{"formula": "GaInO3", "sg": "No. 155", "case": "neutral Ga monovacancy, 40-atom supercell, elemental reference states", "xc": "PET-OMat-S (machine-learned potential)", "defect formation energy [eV]": 8.7}
{"formula": "SnHf3Si2Ge2O16", "sg": "No. 25", "xc": "vdW-DF-cx", "remark": "doubtful: it includes the strain energy of another functional's geometry", "energy of mixing from Sn2SiGeO8 and Hf2SiGeO8 in the Immm structure [meV/atom]": 4.800}
{"formula": "ordered Sc0.5Ga0.5N(11-20) surface", "sg": "No. 156", "case": "6.7 Å thin film", "xc": "GGA-PBEsol", "ionization energy [eV]": 4.5}
{"formula": "NiFeGe2", "sg": "No. 31", "xc": "GGA-PBE", "calculated band gap [eV]": 0.0}
{"formula": "ordered Hf1.5Ti0.5SiC3", "sg": "No. 157", "xc": "r²SCAN", "remark": "doubtful: it includes the strain energy of another functional's geometry", "energy of mixing from HfSiC2 and HfTiC2 in the P3m1 structure [meV/atom]": 58.04}
{"formula": "ordered AlTa0.25Nb0.75O4", "sg": "No. 71", "case": "neutral Al monovacancy (site 1 of 2), 24-atom supercell, elemental reference states", "xc": "r²SCAN", "defect formation energy [eV]": 13.1}
{"formula": "PbZrSr2O6", "sg": "No. 127", "xc": "SevenNet-0 (machine-learned potential)", "volume [Å³/atom]": 15}
{"formula": "ordered Sn0.0625Ge0.8125Si0.125", "sg": "No. 156", "case": "In at the Ge position (site 6 of 13), dopant: In, 7.69%", "xc": "GGA-PBE", "lattice constant a [Å]": 4.081, "lattice constant c [Å]": 27.45, "mean distance from the doped site to its 4 nearest neighbours [Å]": 2.682, "change in volume per atom [%]": 2.710}
{"formula": "CoAl3", "sg": "Pm-3m", "case": "Ni substituting for Co, 11.1% Ni", "xc": "GGA-PBE", "density of states within about 0.4 eV of the Fermi level [states/eV per atom]": 0.400}
{"formula": "CoMnB2(100) surface", "sg": "No. 31", "case": "7.6 Å thin film", "xc": "GGA-PBE", "net moment [μB/atom]": 0.5}
{"formula": "ordered Cd0.5Zn0.5S0.5Se0.5", "sg": "No. 156", "xc": "GGA-PBE", "volume [Å³/atom]": 25}
{"formula": "InGaPAs", "sg": "Cm", "case": "(010) surface, 8.1 Å film", "xc": "GGA-PBEsol", "mean distance to the nearest neighbour [Å]": 2.419, "distance between the film's outermost nuclei [Å]": 6.875, "shortest distance between two atoms [Å]": 2.329}
{"formula": "body-centered tetragonal In(001) surface", "case": "18.3 Å thin film", "xc": "optB88-vdW", "surface energy [J/m2]": 0.5, "observed": "In (I4/mmm): mean surface energy 0.63 J/m² (generally measured just below melting point)"}
{"formula": "InCu3O2", "sg": "R-3m", "case": "neutral In vacancy, 24-atom cell", "xc": "GGA-PBE", "mean outward shift of the defect site's first shell of neighbours [Å]": 0.038, "largest shift of a host atom [Å]": 0.038}
{"formula": "TiMo", "sg": "Cmmm", "case": "(100) surface, 4.8 Å film", "xc": "DFT-LDA", "surface energy [J/m2]": 3.0}
{"formula": "2H-WSe2", "sg": "No. 194", "case": "neutral Li interstitial, +1% biaxial strain in the (0001) plane, 24-atom supercell", "xc": "GFN1-xTB (tight binding)", "calculated widest gap near the Fermi level [eV]": 0.756, "calculated gap between filled and empty levels [eV]": 0.000, "observed": "undoped WSe2 (2H, P63/mmc): band gap 1.2 eV"}
{"formula": "ordered Zr0.5Hf0.5N(110) surface", "sg": "No. 123", "case": "9.1 Å thin film", "xc": "GGA-PBEsol", "density of states within about 0.2 eV of the Fermi level [states/eV per atom]": 0.399}
{"formula": "Bi5SbSe3Te3", "sg": "No. 156", "xc": "GFN1-xTB (tight binding)", "shear modulus (Hill average) [GPa]": 14.07, "Young's modulus (Hill average) [GPa]": 39.35, "elastic constant C11 [GPa]": 85.37, "elastic constant C12 [GPa]": 54.44, "elastic constant C13 [GPa]": 56.12, "elastic constant C33 [GPa]": 77.88}
{"formula": "GaInSe3", "sg": "No. 160", "xc": "PBE+D3(BJ)", "lowest optical phonon at the zone centre (negative if imaginary) [cm⁻¹]": 31.48}
{"formula": "orthorhombic VCrO4", "sg": "No. 63", "xc": "GGA-PBE", "lattice constant a [Å]": 5.580, "lattice constant b [Å]": 8.346, "lattice constant c [Å]": 6.100, "density [g/cm³]": 3.903, "mean distance to the nearest neighbour [Å]": 1.761, "shortest distance between two atoms [Å]": 1.666, "observed": "a = 5.589, b = 8.252, c = 5.993 Å (on the paper's own axes)"}
{"formula": "Ga4AsP3", "sg": "P-43m", "xc": "DFT-LDA", "transverse speed of sound in a polycrystal [km/s]": 3.430, "elastic Debye temperature [K]": 415.1}
{"formula": "PtPdSrAs2", "sg": "No. 67", "case": "Ag at the Pt position, 1 out of 6", "xc": "GGA-PBE", "density of states within about 0.4 eV of the Fermi level [states/eV per atom]": 0.451}
{"formula": "cubic OsK2Br6", "case": "Cl at the Br position, 1 out of 24", "xc": "GGA-PBEsol", "remark": "doubtful: the result may have an error that comes from the set-up or the analysis", "density of states within about 0.4 eV of the Fermi level [states/eV per atom]": 0.453}
{"formula": "Ru3LaSi2", "sg": "No. 191", "case": "Ga at the Si position, dopant: Ga, 25%", "xc": "PW91", "density of states within about 0.4 eV of the Fermi level [states/eV per atom]": 0.899}